## CrHfN2 (space group P4/mmm)
LDA (VWN) results
average DOS within approximately ±0.2 eV of the Fermi level: 0.361 states/eV per atom
mean carrier speed at the Fermi energy: 5.645 10⁵ m/s
electron spin polarization in an energy window around E_F: 15.91 %
largest local magnetic moment (spin contribution): 2.508 μ_B

## niobium phosphide (space group I41md), +1.5% equibiaxial strain in (100)
DFT (PBEsol) results
computed band gap E_g: 0.00 eV
experiment: unstrained NbP (non-centrosymmetric tetragonal, I41md): band gap 0 eV (metallic, no gap)